| Formula | Symmetry | System | Method | Remark | Result | observed |
|---|---|---|---|---|---|---|
| ordered Ti2IrSi1.5Ge0.5 | Amm2 | - | r²SCAN | - | electronic density of states near the Fermi level (within about 0.2 eV) 0.484 states/eV per atom | - |
| Sr5N2Se2 | C2/m | -3% biaxial strain in the (001) plane | r²SCAN | - | hole effective mass (harmonic mean over directions) 1.827 m₀; strain energy per atom 15.89 meV/atom; average in-plane stress (σ_xx + σ_yy)/2 (tensile > 0) -3.179 GPa | - |
| LaAg2Zn | C2/c | - | PET-OMat-S (machine-learned potential) | - | mean atomic volume 22.4 Å^3/atom | - |
| α-carbon monoxide | - | -3.6% strain along [001], no Poisson relaxation | DD-RSH-CAM | - | strong optical absorption onset E_onset at 10 μm⁻¹ 12.59 eV; reflectivity at 589 nm 1.685 %; n(589 nm) 1.298; 589 nm extinction coefficient 0.000; n(193 nm) 1.333; 193 nm extinction coefficient 0.000 | CO (P213): refractive index = 1.3 (film, at 632.8 nm, 20 K, laser interferometry) |
| Ti2ZrMoSe8 | C2/m | -1.5% (100) biaxial strain | r2SCAN+rVV10 | - | maximum first-shell Se–neighbour separation r_max 2.649 Å; out-of-plane strain normal to (100) 0.968 % | - |
| VMnFeZn | F-43m | - | MACE-MPA-0 (machine-learned potential) | - | heat of formation -0.06 eV per atom | - |
| CoNiCu5 | Cm | - | PET-OMat-S (machine-learned potential) | without LO-TO splitting | highest optical phonon frequency at Γ 264 cm⁻¹ | - |
| MgTaCu4 | F-43m | - | LDA | - | calculated E_gap 0.00 eV | - |